First-principles data

Task: estimate the GGA-PBEsol result for ZrSnS$_{3}$ (space group Pnma).
Answer: calculated E$_{g}$ (direct) 0.753 eV
In experiments on it, the band gap is 1.21 eV (powder, optical measurement).

Q: What does r²SCAN give for the (11$\bar{2}$0) surface of ordered Sc$_{0.4}$In$_{0.6}$N (space group R3m) (7.0 Å thin film)?
A: The calculated E$_{g}$ (direct) is 1.208 eV.

Task: estimate the HISS result for the (1 1 0) surface of InHg$_{2}$Se (space group C2/m) (7.8 Å thin film).
Answer: calculated E$_{g}$ (direct) 1.238 eV

Q: What does HSE03 give for SnGe2SeTe2 (space group Cm)?
A: The calculated E$_{g}$ (direct) is 0.361 eV.

Q: What does BEEF-vdW give for a sheet of ScClI2 (space group C2/m) (1 layer)?
A: The calculated E$_{g}$ (direct) is 2.278 eV.

Q: What does HSE06 give for Ba$_{3}$Si$_{2}$As$_{4}$ (space group C2/c)?
A: The calculated E$_{g}$ (direct) is 1.461 eV.

Q: What does HSE06 give for the (0 1 0) surface of Ge$_{5}$Si (space group P2$_{1}$/m) (8.0-Å-thick slab passivated with hydrogen)?
A: The calculated E$_{g}$ (direct) is 1.787 eV and the E$_{surf}$ with the bulk solid and H$_{2}$ molecules as reference states is 0.252 J m-2.

Q: What does GGA-PBEsol give for Zn$_{2}$CdMgO$_{4}$ (space group I$\bar{4}$m2)?
A: The calculated E$_{g}$ (direct) is 2.106 eV.

Task: estimate the sX-LDA result for CuMgP (space group P6$_{3}$mc).
Answer: calculated E$_{g}$ (direct) 0.952 eV

Q: What does HSE06 give for the (1 0 0) surface of NbRbFr$_{2}$Te$_{4}$ (space group I$\bar{4}$2m) (9.2 Å thin film) (remark: doubtful: the cells may differ in a second way, such as a distortion that only some of them made, so their differences needn't come from the stated change)?
A: The calculated E$_{g}$ (direct) is 1.933 eV.

Q: What does GGA-PBEsol give for PtSe (space group P4$_{2}$/m) (remark: doubtful: the gap is so narrow that the bands may be crossed or inverted)?
A: The calculated E$_{g}$ (direct) is 0.192 eV.

Task: estimate the HSE06 result for the (100) surface of Ba2HfSe4 (space group I4/mmm) (10.2 Å film).
Answer: calculated E$_{g}$ (direct) 2.213 eV

Task: estimate the HSE06 result for a (100) film of Tl2HSBr (about 12 Å thick (on the ordered crystal's own axes), with In for the outermost Tl).
Answer: calculated E$_{g}$ (direct) 2.467 eV

Q: What does HSE06 give for the (0 1 0) surface of cadmium metastannate (space group P2$_{1}$/m) (9.8 Å thin film)?
A: The calculated E$_{g}$ (direct) is 2.419 eV.
When bulk CdSnO3 (Pnma) is measured, the optical gap is 3.0 eV (at an unstated temperature).

Task: estimate the HSE12s result for the (110) surface of CsO (space group Cmce) (10.6 Å film).
Answer: calculated E$_{g}$ (direct) 2.127 eV

Q: What does HSEsol give for a sheet of LaTlI (space group P-3m1) (2 layers)?
A: The calculated E$_{g}$ (direct) is 1.289 eV.

Task: estimate the HSE06+D3 result for Hf2ZrS4Se2 (space group C2).
Answer: calculated E$_{g}$ (direct) 2.201 eV and hole effective mass (harmonic mean over directions) 0.433 m₀

Task: estimate the GGA-PBEsol result for the (11$\bar{2}$0) surface of lanthanum lutetium oxide (space group P6$_{3}$/mmc) (5.7 Å thin film).
Answer: calculated E$_{g}$ (direct) 2.498 eV
As measured, LaLuO3 (Pnma) has an optical gap of 5.6 eV (at an unstated temperature, on a single crystal).

Q: What does GGA-PBEsol give for Ba$_{2}$Ca$_{2}$SbBiS (space group I4mm)?
A: The calculated E$_{g}$ (direct) is 0.439 eV.

Q: What does HSE06 give for the (0 0 1) surface of InSc$_{2}$N$_{3}$ (space group Cmcm) (6.8 Å thin film)?
A: The calculated E$_{g}$ (direct) is 2.541 eV.

Q: What does r2SCAN+D4 give for the (11$\bar{2}$0) surface of ZnRbP (space group P6$_{3}$/mmc) (4.1 Å thin film)?
A: The calculated E$_{g}$ (direct) is 1.686 eV.

Q: What does HSE06 give for the (1 0 0) surface of Zn$_{6}$S$_{5}$Te (space group C2) (11.6 Å thin film)?
A: The calculated E$_{g}$ (direct) is 2.918 eV.

Task: estimate the HSE06 result for GaIn$_{2}$As$_{2}$Sb (space group I$\bar{4}$m2).
Answer: calculated E$_{g}$ (direct) 0.243 eV

Task: estimate the HSE06 result for the (0 1 0) surface of CdMgSeTe (space group Cc) (13.2 Å thin film).
Answer: calculated E$_{g}$ (direct) 2.684 eV